Calculated properties

Ge2H4O2SSe (Pc) was studied in r²SCAN (remark: doubtful: it includes the strain energy of another functional's geometry), where its ΔH_f equals -0.28 eV atom⁻¹. gamma-Si3N4 (Fd-3m) was studied in PBEsol+D3, where its calculated minimum direct energy gap equals 3.353 eV. When it is measured, the band gap is 4.8 eV (cubic spinel, powder, soft X-ray absorption and emission spectroscopy). VPO5 (P42/mbc) (+2% uniaxial strain along [001], other dimensions held) was studied in GW (G0W0@r²SCAN), where its calculated band gap equals 3.83 eV. Within r²SCAN, Cu2CdGeSe4 (P1) is found to have a ΔH_f of -0.40 eV atom⁻¹. Ca4CoSe5 (calcium cobalt selenide) (R-3m) was studied in HSE06, where its largest atomic spin magnetic moment equals 2.623 Bohr magnetons. C17H15NO4 (P1) was studied in LDA (remark: doubtful), where its hole effective mass (harmonic mean over directions) equals 6.333 m_0. Within LDA, Ga2STe2 (Imm2) (-1.5% biaxial strain in the (100) plane) (remark: doubtful) is found to have an average electron effective mass of 0.14 m_0. C10H8Br2Cl2N2Pd (P-1) (at 0.5 GPa) was studied in HSE06+D3(BJ), where its cell volume per atom equals 13.2 Å^3/atom. As measured, C10H8Br2Cl2N2Pd (P-1) at ambient pressure has a volume of 14.00 Å³/atom (150 K, diffraction). the Ag-Co-Ni compound AgCo4Ni3 (P3m1) (-2.25% biaxial strain in the (0001) plane) was studied in r²SCAN, where its density of states within about 0.2 eV of the Fermi energy equals 0.897 states/eV per atom, its spin polarisation near the Fermi level equals -69.38 %, its largest atomic spin magnetic moment equals 1.860 Bohr magnetons, its strain energy E_s equals 16.63 meV per atom and its avg. in-plane stress (+ = tension) equals -10.59 GPa. Within HISS, Al2SiO5 (Cmcm) is found to have a calculated minimum direct energy gap of 9.068 eV, a hole effective mass (harmonic mean over directions) of 1.843 m_0, a G_H of 135.1 GPa, a Young's modulus (Voigt–Reuss–Hill average) of 344.0 GPa, a Poisson's ratio from the Hill-averaged bulk and shear moduli of 0.273 and an isotropic aggregate V_P of 10.79 km s⁻¹. Experimentally, Al2SiO5 (Pnma) has a band gap of 9.1 eV (single crystal, XPS valence edge plus core-level electron energy loss onset). Experimentally, Al2SiO5 (andalusite, Pnnm) has a longitudinal speed of sound of 9.573 km/s (single crystal, Reuss average from single-crystal constants, Brillouin scattering). Experimentally, Al2SiO5 (sillimanite, Pnma) has a shear modulus of 95.1 GPa (single crystal, Voigt average from single-crystal constants, Brillouin scattering), a Young's modulus of 235.9 GPa and a Poisson's ratio of 0.271 (single crystal, 298 K, Hill average from single-crystal elastic constants, Brillouin scattering). ordered Mg0.5Hg0.5S0.25Se0.75 (R3m) (+1.5% uniaxial strain along [1-100]) was studied in PET-OMAD-S (machine-learned potential), where its cell volume per atom equals 26.6 Å^3/atom. Within r²SCAN, the Hf-Co-Zn compound Hf2Co2Zn (Immm) is found to have a cell volume per atom of 15.2 Å^3/atom. Within PET-OMat-S (machine-learned potential), Cr3Si-type V3Ge (+1.12% shear strain between [001] and [110]) is found to have a strain energy E_s of 0.289 meV per atom and a stress in shear of 0.603 GPa. Within revTPSS, Hf2PdSi2 (hafnium palladium silicide) (P4/mbm) is found to have a density of states within about 0.2 eV of the Fermi energy of 0.345 states/eV per atom. Within BLYP, the Ru-Ti-Al compound RuTi3Al4 (P4/mmm) (on the lattice of RuCu3Al4) is found to have a density of states within about 0.2 eV of the Fermi energy of 0.797 states/eV per atom. Within RPA@r²SCAN, Y2CS (R-3m) is found to have a ΔH_f of -1.62 eV atom⁻¹. Within LDA, C7Cl5N (Pc) (remark: doubtful) is found to have an average electron effective mass of 3.02 m_0. SrCuO2 (strontium copper oxide) (Cmmm) was studied in PBEsol, where its calculated band gap equals 0.00 eV. Measurements on SrCuO2 (Cmcm) find a band gap of 1.42 eV (single crystal, 300 K, polarized absorption). Within N12, EuF3 (europium fluoride) (P63/m) is found to have a net spin moment of 1.50 μB/atom. Na4CdAs2 (R-3m) (+2.4% biaxial strain in the (0001) plane) was studied in SevenNet-0 (machine-learned potential), where its cell volume per atom equals 30.3 Å^3/atom. Sn2Si2CGe3 (Cmm2) was studied in PBEsol, where its cell volume per atom equals 21.2 Å^3/atom. Within r²SCAN, the V-Mo compound V3Mo2 (R-3m) is found to have a calculated band gap of 0.00 eV. PbSe3 (lead selenide) (P21/m) was studied in vdW-DF2, where its ΔH_f equals -0.24 eV atom⁻¹. Ga4As3Bi (P-43m) (+3% shear strain between [001] and [110]) was studied in PBEsol (remark: doubtful: the k-mesh, or the interpolation on it, may be too coarse), where its distance from bismuth to the closest atom in its first coordination shell equals 2.635 Å and its longest Bi–neighbour distance in the first coordination sphere equals 2.659 Å. PdNi3GeSi3 (R3) (+2% uniaxial strain along [11-20]) was studied in PBEsol, where its cell volume per atom equals 12.3 Å^3/atom. Within SG4, CrFeB8 (Pmn21) (at 8 GPa) is found to have a calculated band gap of 0.00 eV. Na3BrI2 (Cc) (P1 order with 56% unlike pairs) was studied in PBEsol+D3(BJ) (remark: doubtful: it includes the strain energy of another functional's geometry), where its energy relative to the Imm2 ordering equals -0.743 meV per atom. rutile TiO2 was studied in HSE06, where its calculated band gap equals 3.42 eV. In the lab, it shows a band gap of 2.9 eV (rutile, indirect). Within optB88-vdW, Ti2NbGa2 (P4/mbm) is found to have a density of states within about 0.2 eV of the Fermi energy of 0.999 states/eV per atom. Within optB86b-vdW+SOC, the Pt-Ni-Mg compound Pt3Ni3Mg2 (Pmmm) is found to have a calculated band gap of 0.00 eV. ZrPtS4 (zirconium platinum sulfide) (P2/c) was studied in rVV10 (remark: doubtful: it relaxed to a cell whose proportions differ from the given one's by over 8%), where its energy relative to the P2/m ordering equals -10.93 meV per atom. Within PET-OMat-S (machine-learned potential), the Ba-Sr-Zn compound BaSr2Zn4 (Immm) is found to have a ΔH_f of -0.21 eV atom⁻¹.